DFT results

[DFT-PBEsol] Au2In3Sb (R3m), -2.25% (0001) biaxial strain: density of states within about 0.2 eV of the Fermi energy = 0.376 states/eV per atom, average in-plane stress (σ_xx + σ_yy)/2 (tensile > 0) = -1.571 GPa
[DFT-PBE] Co6NbTa (P4/mmm), uniaxial strain ∥ [001]: +3%: density of states within about 0.2 eV of the Fermi energy = 0.980 states/eV per atom
[DFT (LDA)] alpha-Sn: density of states within about 0.2 eV of the Fermi energy = 0.059 states/eV per atom, Voigt–Reuss–Hill shear modulus = 23.69 GPa, Hill-averaged Young's modulus = 60.63 GPa, second-order elastic constant C11 = 68.00 GPa, second-order elastic constant C12 = 34.71 GPa, second-order elastic constant C44 = 30.01 GPa; vs observed: C11 69 GPa (cubic, single crystal), C12 29.3 GPa (gray tin), C44 36.2 GPa (inelastic neutron scattering); Sn (I41/amd): shear modulus 20 GPa; Sn (tetragonal (white tin), I41/amd): Young's modulus 53 GPa
[DFT-PBEsol] Fe2NiPt (Pmmm), lattice parameters set to Fe2PtPd values: density of states within about 0.2 eV of the Fermi energy = 0.703 states/eV per atom, average electron speed at the Fermi level = 4.006 10⁵ m/s, spin polarisation in the vicinity of the Fermi level = -53.06 %, maximum site-projected spin moment = 2.829 Bohr magnetons
[DFT (LDA)] MoReTe4 (P-6m2): density of states within about 0.2 eV of the Fermi energy = 0.660 states/eV per atom, spin polarisation in the vicinity of the Fermi level = 5.75 %
[PBE+SOC] NTi: density of states within about 0.2 eV of the Fermi energy = 0.430 states/eV per atom, average electron speed at the Fermi level = 6.896 10⁵ m/s
[DFT-PBEsol] Si4TaTi2Zr (Cmmm), -0.75% (001) biaxial strain: density of states within about 0.2 eV of the Fermi energy = 0.570 states/eV per atom, strain energy E_s = 0.707 meV per atom, average in-plane stress (σ_xx + σ_yy)/2 (tensile > 0) = -0.785 GPa
[DFT (LDA)] Li6NSb (P-6m2): density of states within about 0.2 eV of the Fermi energy = 0.033 states/eV per atom
[DFT (LDA)] 1T-NbTe2 (P-3m1): density of states within about 0.2 eV of the Fermi energy = 0.669 states/eV per atom, average electron speed at the Fermi level = 4.511 10⁵ m/s
[DFT-PBEsol] post-perovskite CaIrO3: density of states within about 0.2 eV of the Fermi energy = 0.658 states/eV per atom
[DFT-r2SCAN] HfN4VZr2 (Pmm2), uniaxial strain ∥ [010]: +2.4%: density of states within about 0.2 eV of the Fermi energy = 0.304 states/eV per atom, spin polarisation in the vicinity of the Fermi level = 2.76 %, maximum site-projected spin moment = 2.084 Bohr magnetons
[DFT-PBE] HfVMn (Imma): density of states within about 0.2 eV of the Fermi energy = 0.664 states/eV per atom
[DFT-PBE] AuCuSn2 (P-3m1), uniaxial strain ∥ [1-100]: +1.5% (remark: doubtful: the k-mesh, or the interpolation on it, may be too coarse): density of states within about 0.2 eV of the Fermi energy = 0.340 states/eV per atom, average electron speed at the Fermi level = 10.99 10⁵ m/s
[optB86b-vdW] Ge2Lu (Cmmm), +2% biaxial strain parallel to (100), zero out-of-plane strain: density of states within about 0.2 eV of the Fermi energy = 0.410 states/eV per atom
[revTPSS] MnVAsSb (P3m1), at 2 GPa: density of states within about 0.2 eV of the Fermi energy = 0.644 states/eV per atom, spin polarisation in the vicinity of the Fermi level = -15.30 %, maximum site-projected spin moment = 2.797 Bohr magnetons
[DFT (LDA)] CoNi (Pm-3m): density of states within about 0.2 eV of the Fermi energy = 1.842 states/eV per atom, average electron speed at the Fermi level = 1.966 10⁵ m/s, spin polarisation in the vicinity of the Fermi level = -81.82 %, maximum site-projected spin moment = 1.596 Bohr magnetons; vs observed: CoNi (Fm-3m): ordered moment 1.8 μB (for Co, neutron diffraction)